Computed values

At the GGA-PBEsol level, the (100) surface of Al2Cd (I4/mmm) (9.1 Å film) shows an electron work function of 3.98 eV.
At the GGA-PBEsol level, the (100) surface of orthorhombic PtNiSi2 (platinum nickel silicide) (No. 31) (5.2 Å film) shows an electron work function of 4.60 eV.
According to LDA, the (010) surface of CrFeTe2 (Imm2) (17.1 Å film) has an electron work function of 4.82 eV.
At the GGA-PBEsol level, a (100) film of VO2 (about 9 Å thick, with Se for the outermost O) shows an electron work function of 5.22 eV.
According to WC, the (11-20) surface of CrPtTe2 (P-3m1) (6.2 Å film) has an electron work function of 4.57 eV.
According to GGA-PBE, the (11-20) surface of trigonal Nb2WCN2 (No. 156) (8.8 Å film) has an electron work function of 4.23 eV.
At the GGA-PBE level, the (010) surface of orthorhombic TaNbWC3 (tantalum niobium tungsten carbide) (No. 44) (6.7 Å film) shows an electron work function of 3.74 eV.
At the r²SCAN level, the (010) surface of orthorhombic ordered NbAs0.5P0.5 (No. 44) (5.1 Å film) shows an electron work function of 4.50 eV.
At the GGA-PBEsol level, the (100) surface of V3RuCo2Si3 (Imm2) (7.7 Å film) shows an electron work function of 4.49 eV.
According to GGA-PBE, the (100) surface of TiTaGe2Si2 (C2) (10.6 Å film) has an electron work function of 4.45 eV.
According to GGA-PBE, the (10-10) surface of trigonal MnNbP2 (manganese niobium phosphide) (No. 164) (8.6 Å film) has an electron work function of 4.95 eV.
According to LDA, the (001) surface of tetragonal HfZr2N3 (hafnium zirconium nitride) (No. 139) (20.6 Å film) has an electron work function of 2.52 eV.
At the r2SCAN+D3(BJ)-ATM+SOC level, a two-dimensional structure of trigonal ordered TiSTe0.25Se0.75 (No. 156) (1 layer) shows an electron work function of 5.44 eV.
At the WC level, the (110) surface of VNiSi (F-43m) (5.8 Å film) shows an electron work function of 4.43 eV.
According to PBE+D3(BJ), a two-dimensional structure of monoclinic VSnSe4 (vanadium tin selenide) (No. 10) (1 layer) has an electron work function of 5.42 eV.
At the GGA-PBE level, the (0001) surface of hcp lutetium (13.4 Å film) shows an electron work function of 2.73 eV. Experiment gives Lu (P63/mmc) a work function of 3.3 eV (experimental value quoted from Michaelson's 1977 compilation).